Calculated properties

At the r2SCAN+rVV10 shifted to the HSE06 gap level, KFr3Cl4 (No. 65) shows a lowest photon energy with direct absorption coefficient α_dir ≥ 1 μm⁻¹ of 5.68 eV, a theoretical absorption onset energy minus bandgap of 0.21 eV, a lowest photon energy with direct absorption coefficient α_dir ≥ 10 μm⁻¹ of 6.57 eV, an α_dir(589 nm) of 0.00 per μm and a theoretical maximum power conversion efficiency of a 0.5 μm thick solar cell from direct absorption of 0.0 %.
According to HSE, ordered K0.5Li0.5NpCl4 (No. 2) has a theoretical VBM–CBM gap of 3.34 eV.
At the r²SCAN level, AlMn4Ta (No. 216) shows a nearest-neighbour spacing d(Mn–Mn) of 2.39 Å, a Mn–Al nearest-neighbor distance of 2.83 Å and a Ta–Mn nearest-neighbor distance of 2.83 Å.
According to r2SCAN+U+rVV10, MnGa2I2Cl6 (C2/m) has an onset of opposite-spin states below the top of the valence band of 0.01 eV and a CBM offset between the two spin channels of 0.17 eV.
At the r2SCAN+U level, MnNiDy2O6 (No. 14) shows a valence-band hole effective mass at an angle of 5° to the reciprocal axis c* of 1.5 m₀, a mh* (∥ b) of 2.7 m₀ and a hole effective mass mh* at 5° from [100] of 3.3 m₀.
At the r2SCAN+rVV10 level, TaCsS3 (No. 62) shows a volume of 28.8 Å3/atom.
At the r²SCAN level, Sr3Gd4O9 (R3) shows an elastic stiffness C15 of 2.3 GPa.
At the r²SCAN level, CsPr(CO3)2 (P-1) shows a ratio of bulk to shear moduli (K/G) of 2.27, a longitudinal wave velocity of 4.09 km/s, a shear-wave speed cs of 2.15 km/s, a vm of 2.41 km/s, a Debye temperature θD of 290 K and a minimum lattice contribution to the thermal conductivity of 0.76 W/(m·K).
According to r²SCAN, Ga4Pd7Y3 (No. 12) has a volume of 17.7 Å3/atom.
According to r2SCAN+U+rVV10, W2Rb3Cl9 (No. 194) has an elastic stiffness C11 of 36.3 GPa, an elastic stiffness C12 of 13.0 GPa, an elastic stiffness C13 of 9.3 GPa, an elastic stiffness C33 of 30.0 GPa and an elastic stiffness C44 of 5.1 GPa.
At the r²SCAN level, Bi2RhCoZr2 (No. 6) shows a ratio of bulk to shear moduli (K/G) of 2.13, a longitudinal wave velocity of 4.60 km/s, a shear-wave speed cs of 2.47 km/s, a vm of 2.76 km/s, a Debye temperature θD of 299 K and a minimum lattice contribution to the thermal conductivity of 0.70 W/(m·K).
According to r²SCAN, NbRhCu (I4mm) has a bare Drude plasma energy of 3.60 eV, a lowest principal unscreened plasma frequency of 3.26 eV, a lowest-energy plasmon of 12.05 eV, a solar-weighted absorptance of an optically thick sample of 46 %, a daylight transmittance of a 10 nm film of 15 % and a hyperbolic window width of 0.00 eV.
At the r²SCAN level, Rh5LaSbP2 (No. 123) shows a reflectivity at 450 nm of 48 %, a reflectivity at 550 nm of 48 %, a reflectivity at 633 nm of 49 % and a reflectivity at 650 nm of 48 %.
According to r²SCAN, Ni2AgS4 (No. 227) has an average Bader volume of Ag of 20.1 Å^3, an average Bader volume of Ni of 9.6 Å^3 and an average Bader volume of S of 19.9 Å^3.
According to r2SCAN+rVV10, Sc3I7Br (No. 156) has a Sc spin moment magnitude (with SOC) of 0.23 μB and a net spin magnetic moment including spin–orbit interaction of 1.00 μB per formula unit.
According to r²SCAN, PbMoO6Se (No. 2) has a volume of 14.8 Å3/atom. In experiments on it, the volume is 14.53 Å³/atom (200 K, diffraction).